Simulation summary

We ran rSCAN on trigonal indium aluminum nitride (InAl$_2$N$_3$) (space group No. 156) (on the lattice of GaAl2N3) and found that its calculated bandgap energy is 1.97 eV.
We ran GGA-PBE on Hf2S3O (space group P21) and found that its calculated bandgap energy is 1.31 eV.
We ran r2SCAN meta-GGA on orthorhombic Mn$_2$FeCo intermetallic (space group No. 25) (-1% uniaxial strain along [001]) (remark: doubtful) and found that its calculated bandgap energy is 0.00 eV.
When rhombohedral Zr$_2$Hf$_2$GeO$_{10}$ (space group No. 166) is calculated with GGA-PBEsol, the calculated bandgap energy is 2.35 eV.
We ran GW (G0W0@PBE) on cuprite-type Ag2O (space group Pn-3m) and found that its calculated bandgap energy is 1.01 eV. Experiment gives it a band gap of 1.2 eV (approximate value).
When ilmenite-type MgSiO$_3$ is calculated with GGA-PBEsol, the calculated bandgap energy is 6.02 eV. In experiments on MgSiO3 (enstatite, Pbca), the band gap is 8.8 eV (300 K, normal-incidence specular reflectance).
We ran LAK on tetragonal Y$_3$Si$_6$N$_{11}$ (space group No. 100) (+3% biaxial strain in the (001) plane) and found that its calculated bandgap energy is 3.49 eV.
When rock-salt LiBr is calculated with GW (G0W0@PBE), the calculated bandgap energy is 7.13 eV. Measurements on it find a band gap of 7.6 eV.
We ran RPBE on Sr3Hf2O7 (space group I4/mmm) (on the lattice of Sr3Ti2O7) and found that its calculated bandgap energy is 4.03 eV.
When NaCrSe2 (space group R-3m) is calculated with revPBE, the calculated bandgap energy is 0.77 eV.
When an isolated sheet of SnHfSe$_2$Te$_2$ (on the lattice of HfTiSe2Te2) is calculated with GGA-PBEsol, the calculated bandgap energy is 0.00 eV.
When HfZrMo2N4 (space group Pmm2) is calculated with PBE+SOC, the calculated bandgap energy is 0.00 eV.
When trigonal ordered CuIn$_{0.75}$Ga$_{0.25}$O$_2$ (space group No. 164) is calculated with revPBE, the calculated bandgap energy is 0.35 eV.
We ran r2SCAN meta-GGA on Sc2In2As3N (space group I4/mmm) and found that its calculated bandgap energy is 0.00 eV.
When monoclinic ordered ZnSi$_{0.5}$Ge$_{0.5}$N$_2$ (space group No. 7) is calculated with GGA-PBEsol, the calculated bandgap energy is 2.68 eV.
We ran GGA-PBEsol on cubic manganese nitride (Mn$_4$N) (space group No. 221) (-2.4% biaxial strain in the (111) plane) and found that its calculated bandgap energy is 0.00 eV.
We ran LDA (VWN) on tetragonal Ni$_6$InSn intermetallic (space group No. 123) and found that its calculated bandgap energy is 0.00 eV.
We ran revPBE on orthorhombic ordered Mg$_{0.25}$Zn$_{0.75}$S$_{0.5}$Se$_{0.5}$ (space group No. 38) and found that its calculated bandgap energy is 1.91 eV.
We ran GLLB-SC on CsSnClIBr (space group P4/mmm) (+1.2% uniaxial strain along [100]) and found that its calculated bandgap energy is 0.74 eV.
We ran HSE06 hybrid DFT on cubic cesium iron fluoride (Cs$_3$FeF$_6$) (space group No. 225) and found that its calculated bandgap energy is 5.17 eV.
We ran HSE03 on cubic mercury oxide (Hg$_2$O) (space group No. 224) and found that its calculated bandgap energy is 0.00 eV.
We ran HSE06@PBE on Ca2AuN (space group No. 225) (P = 2.5 GPa) and found that its calculated bandgap energy is 0.93 eV.
When SnS2 (space group Ibam) is calculated with PBEsol0, the calculated bandgap energy is 3.67 eV. Measurements on SnS2 (hexagonal, P-3m1) find a band gap of 2.3 eV.
We ran GGA-PBE on tetragonal ordered Ta$_{0.5}$Nb$_{0.5}$Co$_3$ (space group No. 123) (+3.6% shear strain between [110] and [001]) and found that its calculated bandgap energy is 0.00 eV.
When orthorhombic Zr$_4$CN$_3$ (space group No. 65) (+1.5% biaxial strain in the (001) plane) is calculated with GGA-PBEsol, the calculated bandgap energy is 0.00 eV.
We ran LDA (VWN) on cubic aluminum nitride (AlN) (space group No. 216) and found that its calculated bandgap energy is 3.24 eV. Measurements on it find a band gap of 5.34 eV (zinc blende, indirect).
When trigonal ordered Hg$_{0.5}$Cd$_{0.5}$Se (space group No. 156) (+4.5% shear strain between [1-100] and [0001]) is calculated with GGA-PBE (remark: doubtful: the gap is so narrow that the bands may be crossed or inverted), the calculated bandgap energy is 0.03 eV.
When rhombohedral Bi$_3$SbTe$_6$ (space group No. 160) is calculated with HSE03, the calculated bandgap energy is 0.55 eV.
When Ba2ZnTeO6 (space group Fm-3m) (-2% biaxial strain in the (001) plane) is calculated with BLYP, the calculated bandgap energy is 0.80 eV. Experimentally, unstrained Ba2ZnTeO6 (12-layer polytype, R-3m) has a band gap of 3.52 eV (powder, UV-visible absorption).
We ran GGA-PBE on an isolated sheet of ScSbSeTe$_2$ (+1% uniaxial strain along a shortest lattice vector) (remark: doubtful: the k-points may have missed a band edge, or a crossing of bands) and found that its calculated bandgap energy is 0.79 eV.
We ran MS2 on Sc2In3AlN6 (space group Amm2) and found that its calculated bandgap energy is 1.26 eV.
We ran mBJ on rhombohedral lanthanum lutetium oxide (LaLuO$_3$) (space group No. 167) and found that its calculated bandgap energy is 3.74 eV. In the lab, LaLuO3 (Pnma) shows an optical gap of 5.6 eV (at an unstated temperature, on a single crystal).